Computed values

HSE12 gives a neutral B interstitial in Y3Au2Al [P4/mmm] (24-atom cell) a density of states within about 0.4 eV of the Fermi energy of 0.408 states/eV per atom.
r2SCAN-L predicts that substitutional Ir on the In site in NaCl-type indium(III) arsenide (sublattice concentration 1/16) has a density of states within about 0.4 eV of the Fermi energy of 0.496 states/eV per atom.
HSE predicts that PtPd3 [P-6m2] has a density of states within about 0.4 eV of the Fermi energy of 1.293 states/eV per atom.
HSEsol+SOC gives La2AgAuGa4 [Amm2, No. 38] a density of states within about 0.4 eV of the Fermi energy of 0.279 states/eV per atom.
BEEF-vdW predicts that LaPd2ZnHg [F222, No. 22] has a density of states within about 0.4 eV of the Fermi energy of 0.552 states/eV per atom and a ΔE_mix vs. I4/mmm LaPd2Zn2 and I4/mmm LaPd2Hg2 of 19.06 meV per atom.
optB88-vdW gives Ga substituting for In in Pd2InSb [P-6m2] (1 in 8) a density of states within about 0.4 eV of the Fermi energy of 0.492 states/eV per atom.
GGA-PBEsol gives Heusler Ni2MnIn a density of states within about 0.4 eV of the Fermi energy of 0.678 states/eV per atom, a spin polarisation near the Fermi level of -30.82 % and a max. atomic spin moment m_s of 3.472 μB. As measured, it has an ordered moment of 3.7 μB (for Mn, 15 K, XMCD).
v2-sregTM predicts that TiNiAl5 [Cm, No. 8] has a density of states within about 0.4 eV of the Fermi energy of 0.518 states/eV per atom.